DFT results

Formula, Space group, System, Method, Computed E_g [eV], measured
ordered BiTe0.5Se0.5, "P3m1, #156", +1.5% [11-20] uniaxial strain, revTPSS, 0.00, -
SnH, "P4_2/mmc, #131", -, PBE+rVV10L, 0.00, -
Zn6S3Se2Te, "P3m1, #156", -, DFT (PBE), 0.24, -
rock-salt NaCl, Fm-3m, at 4 GPa, GW (G0W0 from PBE), 8.58, NaCl (Fm-3m) at ambient pressure: band gap = 8.97 eV
EuMnCoAs2, "I-4m2, #119", +2.4% [110] uniaxial strain, DFT (PBEsol), 0.00, -
ordered Cd0.5Zn0.5S, "P3m1, #156", -, HSE06@PBE, 2.39, -
YGa2N3, "P-3m1, #164", -, HSE06 hybrid DFT, 2.26, -
PdNiV, "P4/nmm, #129", -, BLYP, 0.00, -
TaMoN2, P63/mmc, +0.75% biaxial strain in the (10-10) plane, DFT (PBE), 0.00, -
ordered InAs0.25Sb0.75, "P-43m, #215", -, HSE06 hybrid DFT, 0.22, -
calcite-type strontium carbonate, -, "+3% uniaxial deformation along [1-100], cell otherwise fixed", HSE06@PBE, 6.43, -
ScInGaN3, "P3m1, #156", -, GW (G0W0 from PBEsol), 2.47, -
Ba2TiSnO6, "Fm-3m, #225", -, DFT-LDA, 2.93, -
Ti2MoWCN, Imm2, +1% biaxial strain in the (001) plane, DFT-LDA, 0.00, -
rock salt cesium chloride, "Fm-3m, #225", -, PBE0@PBE, 6.94, CsCl (Pm-3m): band gap = 8.3 eV
NbMoN2, "P3m1, #156", at a pressure of 12 GPa, LAK, 0.00, -
ordered CdSe0.5Te0.5, "P3m1, #156", -, HSE06@PBE, 0.94, -
ScGa2AlN4, "P-42m, #111", at a pressure of 16 GPa, GW (G0W0 from PBE), 4.16, -
Ta3Nb4N7, I4mm, -, WC, 0.00, -
Ba3ZrHf2O9, "P-3m1, #164", -, HSE06 hybrid DFT, 5.03, -
Ga4C3, "R-3m, #166", -, DFT (PBEsol), 0.20, -
Hf3ZrC2N2, I4/mmm, -1.5% biaxial strain in the (001) plane, DFT (PBEsol), 0.00, -
TaWO4, "P-6m2, #187", -, r2SCAN meta-GGA, 0.00, -
LaNdCuO4, I4mm, -, r2SCAN meta-GGA, 0.00, -